Computed values

formula  symmetry  experiment  functional  remark  result
tetragonal K3Mo2NF6  I4/mmm  -  r2SCAN meta-GGA  -  max. atomic moment 0.94 μB; spontaneous magnetization 0.00 T; magnetic energy difference ΔE = E_other − EFM (lowest-energy other order) -187 meV per magnetic atom
rhombohedral CsCr(CO3)2  R-3  -  r2SCAN+U  the magnetic order is undecided  max. atomic moment 2.47 μB; spontaneous magnetization 0.25 T; magnetic energy difference ΔE = E_other − EFM (lowest-energy other order) 0.0 meV per magnetic atom
orthorhombic Li5FeO4  Aea2  -  GGA-PBE  -  max. atomic moment 3.49 μB; spontaneous magnetization 0.00 T; magnetic energy difference ΔE = E_other − EFM (lowest-energy other order) -10 meV per magnetic atom
orthorhombic K3Cu2O4  Cmcm  -  r2SCAN meta-GGA  -  max. atomic moment 0.58 μB; spontaneous magnetization 0.00 T; magnetic energy difference ΔE = E_other − EFM (lowest-energy other order) -2 meV per magnetic atom
monoclinic potassium iron(II) fluoride  C2/m  KFeF3 (perovskite, Pm-3m): ordered moment 4.4 μB (for Fe, neutron diffraction)  r2SCAN meta-GGA  -  max. atomic moment 3.45 μB; spontaneous magnetization 0.33 T; magnetic energy difference ΔE = E_other − EFM (lowest-energy other order) -27 meV per magnetic atom
triclinic MoRe3O8  P1  -  r2SCAN meta-GGA  the magnetic order is undecided  max. atomic moment 0.40 μB; spontaneous magnetization 0.12 T; magnitude of the spin polarisation P at the Fermi energy 35 %
monoclinic VWCl5  C2/m  -  r2SCAN+U+rVV10  -  max. atomic moment 2.44 μB; spontaneous magnetization 0.00 T; magnetic energy difference ΔE = E_other − EFM (lowest-energy other order) -43 meV per magnetic atom
monoclinic CsMgFeP2  P2_1/c  -  r2SCAN+rVV10  -  max. atomic moment 3.17 μB; spontaneous magnetization 0.00 T; magnetic energy difference ΔE = E_other − EFM (lowest-energy other order) -466 meV per magnetic atom
monoclinic RbFeS2  C2  RbFeS2 (C2/c): ordered moment 1.83 μB (for Fe)  r2SCAN meta-GGA  -  max. atomic moment 3.45 μB; spontaneous magnetization 0.00 T; magnetic energy difference ΔE = E_other − EFM (lowest-energy other order) -412 meV per magnetic atom
anti-Th3P4-type La4Bi3  -  -  r2SCAN meta-GGA  -  max. atomic moment 0.30 μB; spontaneous magnetization 0.13 T; magnitude of the spin polarisation P at the Fermi energy 8 %; magnetic energy difference ΔE = E_other − EFM (lowest-energy other order) 15 meV per magnetic atom
cubic ZrTeI  F-43m  -  r2SCAN+rVV10  -  max. atomic moment 0.31 μB; spontaneous magnetization 0.00 T; magnetic energy difference ΔE = E_other − EFM (lowest-energy other order) -7 meV per magnetic atom
tetragonal manganese dihydride  P4_2/mnm  -  r2SCAN meta-GGA  -  max. atomic moment 2.74 μB; spontaneous magnetization 1.74 T; magnitude of the spin polarisation P at the Fermi energy 65 %; magnetic energy difference ΔE = E_other − EFM (lowest-energy other order) 14 meV per magnetic atom
tetragonal ScOs2O6  P4_2/mnm  -  r2SCAN meta-GGA  -  max. atomic moment 0.86 μB; spontaneous magnetization 0.00 T; magnitude of the spin polarisation P at the Fermi energy 0.0 %; magnetic energy difference ΔE = E_other − EFM (lowest-energy other order) -111 meV per magnetic atom
trigonal Ba2CoRhN2  P-3m1  -  r2SCAN+rVV10  -  max. atomic moment 0.98 μB; spontaneous magnetization 0.00 T
monoclinic K5NiOTe2  P2_1  -  r2SCAN meta-GGA  -  max. atomic moment 0.79 μB; spontaneous magnetization 0.00 T
orthorhombic LiMgVF7  C222_1  -  PBE+U  the magnetic order is undecided  max. atomic moment 0.77 μB; spontaneous magnetization 0.10 T; magnetic energy difference ΔE = E_other − EFM (lowest-energy other order) 0.0 meV per magnetic atom
orthorhombic Cs2Ag2CrS4  Ibam  -  r2SCAN+rVV10  -  max. atomic moment 1.87 μB; spontaneous magnetization 0.00 T; magnetic energy difference ΔE = E_other − EFM (lowest-energy other order) -2.6 meV per magnetic atom
trigonal CuCrZr2Se4  P-3m1  -  r2SCAN+rVV10  -  max. atomic moment 3.65 μB; spontaneous magnetization 0.00 T; magnitude of the spin polarisation P at the Fermi energy 0.0 %; magnetic energy difference ΔE = E_other − EFM (lowest-energy other order) -3 meV per magnetic atom
triclinic Mg2VWO6  P1  -  r2SCAN+U  -  max. atomic moment 1.54 μB; spontaneous magnetization 0.33 T; magnetic energy difference ΔE = E_other − EFM (lowest-energy other order) 4 meV per magnetic atom
hexagonal CaFeOS  P6_3mc  -  GGA-PBE  -  max. atomic moment 2.67 μB; spontaneous magnetization 0.00 T; magnitude of the spin polarisation P at the Fermi energy 0.0 %; magnetic energy difference ΔE = E_other − EFM (lowest-energy other order) -114 meV per magnetic atom
monoclinic Cu3Ni2S12  P2/m  -  r2SCAN+rVV10  the magnetic order is undecided  max. atomic moment 1.03 μB; spontaneous magnetization 0.09 T; magnitude of the spin polarisation P at the Fermi energy 24 %; magnetic energy difference ΔE = E_other − EFM (lowest-energy other order) 1 meV per magnetic atom
monoclinic AgCrF5  C2/c  -  r2SCAN meta-GGA  -  max. atomic moment 2.19 μB; spontaneous magnetization 0.24 T; magnetic energy difference ΔE = E_other − EFM (lowest-energy other order) 32 meV per magnetic atom
monoclinic lithium nickel oxide  C2/m  -  r2SCAN+U  the magnetic order is undecided  max. atomic moment 1.49 μB; spontaneous magnetization 0.35 T; magnitude of the spin polarisation P at the Fermi energy 100 %; magnetic energy difference ΔE = E_other − EFM (lowest-energy other order) 2 meV per magnetic atom
rhombohedral Sc2Fe3Co  R-3m  -  GGA-PBE  -  max. atomic moment 2.05 μB; spontaneous magnetization 0.83 T; magnitude of the spin polarisation P at the Fermi energy 5 %; magnetic energy difference ΔE = E_other − EFM (lowest-energy other order) 96 meV per magnetic atom